Computed values

r2SCAN gives CaSnSiO5 (space group C2/c) a calculated band gap of 4.25 eV.
HSE06 predicts that Ba3Sr(O2)4 (space group No. 65) has a calculated minimum direct band gap of 3.94 eV.
As measured, YVO4 (I41/amd) has a density of 4.22 g/cm³ (298 K). r2SCAN predicts that scheelite-type yttrium vanadate has a ρ_calc of 4.78 g/cm³, a decomposition energy ΔE_d (compound minus competing phases) of 24 meV/atom and an energy of cohesion of 6.61 eV/atom.
r²SCAN+rVV10 gives aluminium antimonate (space group No. 30) a volume of 10.0 A^3/atom.
r²SCAN+rVV10 gives Ca3MgTe4 (space group No. 166) a calculated minimum direct band gap of 2.79 eV.
r²SCAN+D4 gives AgPt4Te4 (space group No. 164) a rigidity modulus of 27 GPa and a tensile modulus of 71 GPa.
r²SCAN+rVV10 gives SnNb2SeS4 (space group No. 14) a ρ_calc of 4.92 g/cm³, a decomposition energy ΔE_d (compound minus competing phases) of 28 meV/atom, an energy of cohesion of 5.03 eV/atom and an electronic DOS g(E_F) of 0.40 per eV per atom.
a fit to the RPA's screening (on r²SCAN's bands) gives Sr2Ag2SeSF2 (space group No. 51) a screening wave vector of 1.33 Å⁻¹.
r2SCAN predicts that Sr10Al4Si6O (space group No. 71) has a volume of 28.3 A^3/atom.
r²SCAN+rVV10 predicts that K2SrO2 (space group No. 60) has a total magnetic moment per atom of 0.00 Bohr magnetons per atom.
r²SCAN+rVV10 predicts that Cs3SeS4 (space group C2) has a total magnetic moment per atom of 0.00 Bohr magnetons per atom.
r2SCAN gives MgAu2SnO4 (space group C2/c) a total magnetic moment per atom of 0.00 Bohr magnetons per atom.
HSEsol gives Ca3TeSeS (space group No. 44) a calculated minimum direct band gap of 2.81 eV, a calculated energy gap including spin-orbit interaction of 2.20 eV, a ρ_calc of 3.76 g/cm³ and a decomposition energy ΔE_d (compound minus competing phases) of 46 meV/atom.
r2SCAN gives the (120) surface of Ti4CuAu3 (space group Pmm2) a specific surface energy of 1.76 J m-2.
Experimentally, SiSe2 (Ibam) has a volume of 28.25 Å³/atom (diffraction). r²SCAN+rVV10 predicts that silicon(IV) selenide (space group No. 14) has a volume of 26.6 A^3/atom.
r²SCAN+U gives Ti3Sn8TaO16 (space group No. 21) a total magnetic moment per atom of 0.00 Bohr magnetons per atom.
r2SCAN predicts that BaZrN2 (space group No. 33) has a ρ_calc of 5.29 g/cm³, a decomposition energy ΔE_d (compound minus competing phases) of 52 meV/atom and an energy of cohesion of 5.81 eV/atom.
HSE06 predicts that LaBiO4 (space group No. 15) has a calculated band gap of 2.46 eV.
HSE06+D3 gives disilicon hexaiodide (space group No. 62) a formation energy from the elements of -0.38 eV/atom.
r2SCAN predicts that Zr2Fe2GeSi (space group Pmma) has an average vacancy-set energy of 2.42 eV.
r2SCAN predicts that calcium scandium oxide (space group No. 62) has a calculated band gap of 4.03 eV.
r²SCAN+rVV10 gives Ta3W2Sb (space group No. 129) a ρ_calc of 15.34 g/cm³, a decomposition energy ΔE_d (compound minus competing phases) of 86 meV/atom, an energy of cohesion of 7.51 eV/atom and an electronic DOS g(E_F) of 0.53 per eV per atom.
r²SCAN+rVV10 gives MnClF (space group No. 59) a largest site-resolved magnetic moment of 4.14 μ_B, a spontaneous magnetization of 0.00 T and a ferromagnetic stabilization energy relative to the lowest competing magnetic order of -35 meV per magnetic atom.
PBE0 gives yttrium hydride oxide (space group No. 14) a calculated minimum direct band gap of 5.61 eV, a ρ_calc of 4.23 g/cm³ and a decomposition energy ΔE_d (compound minus competing phases) of 44 meV/atom.
r²SCAN+rVV10 gives CsNa3In4Te8 (space group Pccm) a volume of 32.8 A^3/atom.
r2SCAN gives PdInSn (space group Cmce) a total magnetic moment per atom of 0.00 Bohr magnetons per atom.
RPBE predicts that the (120) surface of Fe3CoAs8 (space group P2/m) (slab: large) has an energy of hydrogen adsorption with the revised Perdew–Burke–Ernzerhof (RPBE) functional of -0.07 eV, an energy of chlorine adsorption with the revised Perdew–Burke–Ernzerhof (RPBE) functional of -0.37 eV and a DFT-RPBE ΔΔE_ads(H − Cl) of 0.31 eV.
r²SCAN+rVV10 predicts that CsNaPdTe2 (space group Imm2) has a formation energy from the elements of -0.80 eV/atom.
HSE06 predicts that Mg9In14GeS32 (space group No. 35) has a calculated band gap of 2.22 eV.
r²SCAN+rVV10 gives RbPt2RhSe6 (space group P-31m) a bulk modulus B of 31 GPa.
r2SCAN gives MgCdZn2S4 (space group No. 25) a volume of 21.7 A^3/atom.
r²SCAN+rVV10 predicts that the (2-1-12) surface of CdAs2O6 (space group P-31m) has a specific surface energy of 1.21 J m-2.